DFT results

[WC] PbZnSe₂ (space group Cm, #8), lattice fixed to that of CdZnSe₂: theoretical electronic band gap = 1.27 eV
[mTASK] SiGeO₄ (space group I4₁/a, #88): theoretical electronic band gap = 5.71 eV
[GLLB-SC] Li₂H₆PtO₆ (space group P3̄, #147): theoretical electronic band gap = 4.38 eV
[r2SCAN0] Ga4PAs3 (space group Pm), on the lattice of Al4PAs3: theoretical electronic band gap = 2.38 eV; vs observed: Ga4PAs3 (alloy, F-43m): band gap 1.72 eV (film, photoluminescence)
[hybrid DFT (HSE06)] Ir₂PtNi (space group I4̄m2, #119), (001)-plane biaxial strain: +1.5%, cell clamped out of plane: theoretical electronic band gap = 0.00 eV
[B3PW91] Cu₂MgSiSe₂Te₂ (space group C2, #5): theoretical electronic band gap = 2.09 eV
[DD-r2SCANH] ZnSiN₂ (space group R3̄m, #166), +1.5% strain applied along the [0001] axis: theoretical electronic band gap = 3.97 eV
[PBEsol+DMFT] Ru₂Al₃ (space group P3̄m1, #164): theoretical electronic band gap = 0.00 eV
[HISS] Sc₄In₂AsTe (space group Cmmm, #65): theoretical electronic band gap = 0.00 eV
[GW (G₀W₀@HSE06)] MgY₂GeN₄ (space group I4̄2m, #121): theoretical electronic band gap = 2.43 eV
[hybrid DFT (HSE06)] Ta₃Ir₆CuAu₂ (space group Immm, #71): theoretical electronic band gap = 0.00 eV
[HSE12+SOC] BaScCu2Ge2 (space group P-3m1), on the lattice of BaYCu2Ge2: theoretical electronic band gap = 0.00 eV
[rev-vdW-DF2] B19 TiPt (space group Pmma), +2% biaxial strain in the (001) plane, other dimensions held: theoretical electronic band gap = 0.00 eV
[DD-r2SCANH] AlBN₂ (space group P4̄m2, #115), +1.5% (110) biaxial strain: theoretical electronic band gap = 5.16 eV
[DFT (PBEsol)] Y₃MgPt₄Sb₄ (space group P4̄3m, #215): theoretical electronic band gap = 0.00 eV
[evGW@r2SCAN] SiSSe (space group Ima2): theoretical electronic band gap = 4.79 eV
[HSE12s] LiSnBr₃ (space group P2₁/m, #11): theoretical electronic band gap = 3.26 eV
[RS-DDH] CaCd₂Zn₂Te₅ (space group R3m, #160), +0.75% strain applied along the [0001] axis: theoretical electronic band gap = 1.59 eV
[DFT (PBEsol)] La₅NaS₈ (space group I4̄, #82): theoretical electronic band gap = 1.79 eV
[DFT (PBEsol)] TiAlO₃ (space group R3̄, #148), +0.5% (0001) biaxial strain: theoretical electronic band gap = 0.00 eV
[TPSSh] CdZn₄Se₅ (space group I4̄m2, #119): theoretical electronic band gap = 1.85 eV; vs observed: Cd0.2Zn0.8Se (alloy, zincblende, F-43m): band gap 2.37 eV (film, 300 K, spectroscopic ellipsometry)
[DFT (LDA)] FeAl (space group Cmcm, #63): theoretical electronic band gap = 0.00 eV; vs observed: FeAl (Pm-3m): band gap 0 eV (metallic, no gap)
[hybrid DFT (HSE06)] SrAl₂Si₂O₈ (space group P3̄, #147): theoretical electronic band gap = 6.77 eV
[WC] Cu₂ZnGeSe₂STe (space group P1, #1): theoretical electronic band gap = 0.00 eV
[hybrid DFT (HSE06)] Pt₅Cu (space group P4/mmm, #123): theoretical electronic band gap = 0.00 eV
[r2SCAN+D3(BJ)] ZrV₂C₂ (space group Immm, #71), lattice fixed to that of ZrTa₂C₂: theoretical electronic band gap = 0.00 eV
[WC] Sc₃Sb₂Te (space group P3̄m1, #164): theoretical electronic band gap = 0.00 eV
[SCAN] Hf₂ZnAl₃ (space group R3̄m, #166): theoretical electronic band gap = 0.00 eV
[DFT (LDA)] SrCa₂SSe₂ (space group Immm, #71): theoretical electronic band gap = 1.74 eV
[HISS] PdNiGeSi (space group Pmc2₁, #26): theoretical electronic band gap = 0.00 eV
[DFT (PBEsol)] SrMgO₂ (space group P4/nmm, #129), lattice fixed to that of BaMgO₂: theoretical electronic band gap = 2.55 eV
[r2SCAN+D4] InGaMgO4 (space group Imma): theoretical electronic band gap = 2.98 eV